MACE-MPA-0 (machine-learned potential) predicts that HfZr2NbO8 in Pmm2 (+1% biaxial strain in the (001) plane) has an atomic volume of 11.6 Å³ per atom.
PET-MAD-S 1.6 (machine-learned potential) gives CuCo2GaO4 in C2/m an atomic volume of 10.0 Å³ per atom.
BLYP gives orthorhombic YScAlN3 in Imm2, No. 44 an atomic volume of 12.1 Å³ per atom.
r²SCAN+SOC predicts that tetragonal In5Sb3As2 in I-4m2, No. 119 has an atomic volume of 32.5 Å³ per atom.
GFN1-xTB (tight binding) gives monoclinic GeSi5N8 in Pm, No. 6 (+1% biaxial strain in the (001) plane) an atomic volume of 11.7 Å³ per atom.
DFT (PBEsol) gives rhombohedral IrNiSi4 in R-3m, No. 166 an atomic volume of 14.2 Å³ per atom.
DFT (PBEsol) predicts that trigonal InVCSn in P3m1, No. 156 (at 0.5 GPa) has an atomic volume of 19.3 Å³ per atom.
MACE-MPA-0 (machine-learned potential) gives CuAgInSn in P3m1 an atomic volume of 22.5 Å³ per atom.
revPBE predicts that cubic Al in Fm-3m, No. 225 has an atomic volume of 16.7 Å³ per atom. Experimentally, Al (Fm-3m) has a volume of 16.60 Å³/atom (diffraction).
CHGNet 0.3.0 (machine-learned potential) predicts that cubic TaGe in F-43m, No. 216 has an atomic volume of 25.9 Å³ per atom.
Stillinger-Weber (force field) gives monoclinic Cd2HgZnSe4 in Cm, No. 8 (+2% biaxial strain in the (001) plane) an atomic volume of 27.1 Å³ per atom.
DFT (PBEsol) predicts that cubic Laves phase CaPd2 has an atomic volume of 18.4 Å³ per atom.
DFT-LDA predicts that trigonal InGaNSb in P3m1, No. 156 (-2% biaxial strain in the (0001) plane) has an atomic volume of 20.5 Å³ per atom.
PET-OMat-S (machine-learned potential) predicts that tetragonal Sr2HfRuO6 in P4/mmm, No. 123 (at 5 GPa) has an atomic volume of 13.0 Å³ per atom.
PBE+D3(BJ) predicts that orthorhombic Cu2WS2Se2 in Fmm2, No. 42 (at 2 GPa) has an atomic volume of 20.4 Å³ per atom.
PET-OMAD-S (machine-learned potential) predicts that AlZrCN in P4/mmm (-1.5% biaxial strain in the (001) plane) has an atomic volume of 10.8 Å³ per atom.